| Crystal | Symmetry | System | Functional | Remark | Ionization potential (IP) [eV] | measured |
|---|---|---|---|---|---|---|
| HBiSe₂O₆ | - | ultrathin sheet | HSE06 | doubtful | 6.97 | - |
| AgGaS2 | Pna21 | (010) surface, 7.9 Å film | HSE06 | - | 6.64 | - |
| ZrSe₂ | P-6m2, no. 187 | ultrathin sheet, 3 ML | rev-vdW-DF2 | doubtful | 5.77 | ZrSe2 (P-3m1): ionisation energy = 6.12 eV (single crystal, (001) face, photoemission) |
| CdPSe2S | C2/m | sheet, 1 layer | rVV10 | - | 5.86 | - |